Calculations on Cs3RbK2As2 in P3m1 with PET-MAD-S 1.6 (machine-learned potential) yield a ΔEf of -0.4 eV per atom.
Calculations on B11 AgTi ([110] axis strained uniaxially by -0.8%) with r²SCAN yield a density of electronic states g(E) within roughly 0.2 eV on either side of the Fermi level of 0.416 states/eV per atom, an energy relative to the unstrained structure of 0.269 meV/atom and an applied uniaxial stress (σ > 0 for tension) of -0.597 GPa.
With r²SCAN, we obtain for Ag2AlAuSc4 in R-3m a compression modulus of 94 GPa.
Calculations on Sc3VIr4 in R-3m with SevenNet-0 (machine-learned potential) (remark: without LO-TO splitting) yield a highest phonon wavenumber at q = 0 (without LO–TO splitting) of 218 cm^-1.
Calculations on MoS4Te2W2 in Cm with r2SCAN+rVV10 yield an electron effective mass of 0.65 mₑ.
Calculations on AlH5Na2 in P4/mmm with r2SCAN+rVV10 yield a strong-absorption edge at α = 10 × 10⁴ cm⁻¹ of 5.372 eV, a reflectance at 589 nm of 7.724 %, a RI at 589 nm of 1.770, an optical constant k at λ = 589 nm of 0.000, a RI at 193 nm of 2.533 and an optical constant k at λ = 193 nm of 0.781.
Calculations on SiSSe in P21/c (+2% uniaxial strain along [001], other dimensions held) with DFT-LDA (remark: doubtful) yield a reciprocal of the direction-averaged inverse hole effective mass of 1.436 mₑ.
With PET-OMat-S (machine-learned potential), we obtain for Fe5Nb4Zr in P4/mmm (at p = 6 GPa) a C44 of 52.80 GPa, a Poisson's ratio (Hill) of 0.379, a longitudinal sound velocity vl (polycrystalline) of 5.579 km s⁻¹, a transverse elastic wave velocity in the polycrystal of 2.467 km s⁻¹ and a ΘD (elastic) of 341.2 K.
With PBE0, we obtain for AuBr4Cl2Cs2Cu in I4/mmm (under uniaxial strain of -3% in the [100] direction, other dimensions fixed) a calculated Eg^dir of 1.792 eV.
With HSE12s, we obtain for Fe8MnPd4Pt3 in P4mm a density of electronic states g(E) within roughly 0.4 eV on either side of the Fermi level of 0.305 states/eV per atom, a spin polarisation of the electronic states near the Fermi level of -35.90 % and a highest spin magnetic moment among all atomic sites of 4.216 Bohr magnetons.
Calculations on ZrTi2Se6 in C2/m with r2SCAN-L (remark: doubtful: it includes the strain energy of another functional's geometry) yield a ΔEf of -1.3 eV per atom.
With rMS-RPBEl, we obtain for Al2Mg3P4 in C2/c an electron effective mass of 0.35 mₑ.
Calculations on PtSi4 in Ccce (at p = 2.5 GPa) with r²SCAN yield an average volume per atom of 15 Å^3/atom.
Calculations on Al5CoNb in P4/mmm with r²SCAN yield a theoretical density of 4.492 g/cm3, a ⟨dNN⟩ of 2.515 angstrom, a lattice constant a of 4.030 angstrom, a unit cell dimension c of 6.526 angstrom and a mean bond length between the Nb site and its 12 nearest neighbours of 2.829 angstrom.
Calculations on Ag3CuO12V4 in Immm with r²SCAN (remark: doubtful: the average over energy may be far from the value at the Fermi level itself, and can even change the other way) yield a density of electronic states g(E) within roughly 0.4 eV on either side of the Fermi level of 0.336 states/eV per atom.
With GGA-PBEsol, we obtain for S2Se2V5 in C2/m (under biaxial strain of +1.2% in the (001) plane) an average volume per atom of 15 Å^3/atom.
With PET-OMat-S (machine-learned potential), we obtain for IrNi2Ge4 in R-3m a C44 of 68.81 GPa, a Poisson's ratio (Hill) of 0.327, a longitudinal sound velocity vl (polycrystalline) of 4.658 km s⁻¹, a transverse elastic wave velocity in the polycrystal of 2.359 km s⁻¹ and a ΘD (elastic) of 315.8 K.
Calculations on Fe7Pd9 in I4/mmm (+1% (110) biaxial strain, out-of-plane dimension fixed) with HSE (remark: not the ground state) yield a calculated VBM–CBM gap of 0.0 eV.
Calculations on Ag2Al in Immm with OFR2 yield a density of electronic states g(E) within roughly 0.4 eV on either side of the Fermi level of 0.246 states/eV per atom.
With DFT-LDA, we obtain for Al6As3In2P5 in P3m1 (remark: doubtful: it includes the strain energy of another functional's geometry) a ΔEf of -0.4 eV per atom.
With HLE17, we obtain for MoRh2Al3 in P4/mmm a calculated VBM–CBM gap of 0.0 eV.
Calculations on Ag7Al in Fm-3m with SG4 yield a ΔEf of 0.0 eV per atom.
Calculations on AuPd2NiSn2 in P3m1 with rMS-RPBEl yield a density of electronic states g(E) within roughly 0.2 eV on either side of the Fermi level of 0.372 states/eV per atom.
As measured, Ca3GeO (Imma) at ambient pressure has a band gap of 0.8 eV (powder, diffuse reflectance). Calculations on cubic antiperovskite Ca3GeO in Pm-3m (at 2 GPa) with HSE yield a calculated Eg^dir of 0.485 eV and a median of the optical transition energies of 3.211 eV.
With HSE06+D3, we obtain for Bi3Sb2ScTe9 in P3m1 ([11-20] axis strained uniaxially by +0.5%) a mean lateral strain ε_lat of -0.150 %.
Calculations on InGa2BSb4 in R3m (at 1 GPa) with r²SCAN yield a lattice constant a of 4.231 angstrom, a unit cell dimension c of 42.07 angstrom, a theoretical density of 5.745 g/cm3, a ⟨dNN⟩ of 2.532 angstrom, a shortest In–X distance (X in the first shell) of 2.722 angstrom and a distance from indium to the furthest atom in its first coordination sphere of 2.791 angstrom.
With MACE-MPA-0 (machine-learned potential), we obtain for Au2Ge2Np in I4/mmm (remark: not the ground state) an average volume per atom of 20 Å^3/atom.
Calculations on AsF3 (trifluoroarsine) in Ama2 with r2SCAN+D3(BJ) yield an average volume per atom of 16 Å^3/atom.
With vdW-DF2, we obtain for HfIrO6Sr2 in C2/m (at p = 10 GPa) an average volume per atom of 13 Å^3/atom.
Calculations on B8AsP3Sb4 in C2 with PBE0-1/3 yield a calculated VBM–CBM gap of 2.6 eV.
With rVV10, we obtain for C4H10N4O2 in P-1 (at 4 GPa) (remark: doubtful: the cell isn't fully relaxed) an average volume per atom of 7 Å^3/atom.
Calculations on AgAuIr4Y6 in I4/mmm with MACE-MPA-0 (machine-learned potential) yield a ΔEf of -0.7 eV per atom.